| Compound | Space group | Case | Theory | Remark | Result | observed |
|---|---|---|---|---|---|---|
| MgZr5N6 | C2/m | dilute Cr solute | r²SCAN | - | Cr solution enthalpy -0.02 eV; heat of solution of chromium at its solubility limit 0.67 eV; V(cell with one Cr solute) − V(pristine cell) -5.2 Å³ | - |
| 1T-chromium diselenide | - | - | optB86b-vdW | - | enthalpy of formation -0.46 eV per atom | - |
| Tl9NdTe6 | I4/m | - | r2SCAN+rVV10 | - | bulk modulus B 31 GPa | - |
| SrZn7O8 | P3m1 | - | HSE06 | - | V/N 12.9 A^3/atom | - |
| Ti2AlN | P63/mmc | - | r²SCAN | - | enthalpy of formation -1.29 eV per atom | - |
| Sc7V9O24(111) surface | P1 | - | r2SCAN+U+rVV10 | - | surface formation energy 1.33 J/m^2 | - |
| Ti5MoN6 | P3112 | - | r²SCAN | - | enthalpy of formation -1.69 eV per atom | - |
| GaCrO3 | C2/c | - | r²SCAN | - | enthalpy of formation -2.25 eV per atom | - |
| Ti3SnO8(100) surface | Cmmm | against: GaAs | HSE06, as a correction to r2SCAN | about 0.5 eV more on a face of like energy | HSE06 ionization potential 8.07 eV; HSE06 electron affinity 4.71 eV | - |
| LiAcN | P4/nmm | - | r²SCAN | - | magnetization M 0.00 μB/atom | - |
| ScMgCo4B4 | I41/amd | treated as non-magnetic | r²SCAN | - | enthalpy of formation -0.39 eV per atom | - |
| CuNbO3 | C2/m | - | r2SCAN+U | - | flatness of the Wulff polyhedron 1.077; Wulff area ratio A_{hkl}/A_total for the dominant form 45 %; formation energy of a 5 nm nanoparticle -2.172 eV per atom; sphericity of the Wulff shape 0.88 | - |
| LuBi2O4Cl | P4/mmm | - | HSE06 | - | calculated Eg^dir 2.74 eV; calculated Eg (with SOC) 2.26 eV | - |
| Sr3Cu2Sc2O5S2 | I4/mmm | - | HSE06 | - | calculated band gap 3.05 eV | band gap 3.11 eV (powder, diffuse reflectance) |
| Mg16Sn8Ge8P31N | P1 | - | r2SCANh | - | magnetization M 0.00 μB/atom | - |
| NaCl-type gallium(II) telluride | - | - | r2SCAN+rVV10 | with most of the surface rearranged | Wulff shape elongation 1; flatness of the Wulff polyhedron 1; Wulff area ratio A_{hkl}/A_total for the dominant form 52 %; area-averaged γ of the equilibrium crystal shape (ECS) 0.399 J/m^2; formation energy of a 5 nm nanoparticle -0.152 eV per atom; sphericity of the Wulff shape 0.94 | - |